{"compound": "CrCo2Si", "space_group": "Fm-3m", "system": "(110) surface, 5.9 Å film", "method": "DFT (PBEsol)", "calculated band gap [eV]": 0.00}
{"compound": "quartz (SiO₂)", "space_group": "P3₂21", "system": "(0001) face, 9.1 Å film", "method": "PBE+D3(BJ)", "remark": "doubtful: it includes the strain energy of another functional's geometry", "surface energy [J/m2]": 2.33, "observed": "SiO2 (quartz, P3121): mean surface energy 0.78 J/m² (powder)"}
{"compound": "rhombohedral Al1 O3 V1(0001) slab", "space_group": "R-3", "system": "18.2 Å film", "method": "DFT (r2SCAN)", "remark": "doubtful: it includes the strain energy of another functional's geometry", "surface energy [J/m2]": 1.89}
{"compound": "rutile SnO2", "space_group": "P42/mnm", "system": "(100) surface, 11.9 Å film", "method": "DFT (PBEsol)", "ionization potential [eV]": 8.07, "observed": "SnO2 (P42/mnm): ionisation energy 8.6 eV"}
{"compound": "In4AlGaAs4Sb2", "space_group": "C2", "method": "PBE+D3(BJ)", "remark": "doubtful: it includes the strain energy of another functional's geometry", "formation energy [eV/atom]": -0.16}
{"compound": "α-SnS(010) slab", "space_group": "Pnma", "system": "8.0 Å film", "method": "DFT-LDA", "ionization potential [eV]": 5.20, "observed": "SnS (Pnma): ionisation energy 4.71 eV (single crystal, 300 K, XPS)"}
{"compound": "rhombohedral Bi1 Ge1 Sb1 Te4", "space_group": "R3m", "system": "2D sheet, 1 layer", "method": "HSEsol", "calculated smallest direct gap [eV]": 1.268, "observed": "bulk Bi1 Ge1 Sb1 Te4 (trigonal, R-3m): band gap 0.2 eV"}
{"compound": "trigonal ordered In₀.₅Ga₀.₅N(11-20) slab", "space_group": "P3m1", "system": "10.2 Å film", "method": "DFT (PBE)", "mean distance to the nearest neighbour [Å]": 1.981, "distance between the film's outermost nuclei [Å]": 8.866, "shortest distance between two atoms [Å]": 1.867}
{"compound": "rhombohedral Pb2 Rh3 Se2", "space_group": "R-3m", "system": "neutral Rh_Pb (6-fold site), 28-atom cell, from the pure elements", "method": "DFT (PBEsol)", "formation energy [eV]": 2.33}
{"compound": "α-GeSe", "system": "2D sheet, 3 layers", "method": "DFT-LDA", "calculated band gap [eV]": 0.86, "observed": "GeSe (Pnma): band gap 1.26 eV (nanostructure, 4 layers, diffuse reflectance)"}
{"compound": "Al4Co", "space_group": "P-1", "method": "MACE-MPA-0 (machine-learned potential)", "volume [Å³/atom]": 14.6}
{"compound": "NaCl-type RbI", "system": "neutral Cuᵢ, 32-atom cell, I-rich", "method": "DFT (PBE)", "formation energy [eV]": 2.93}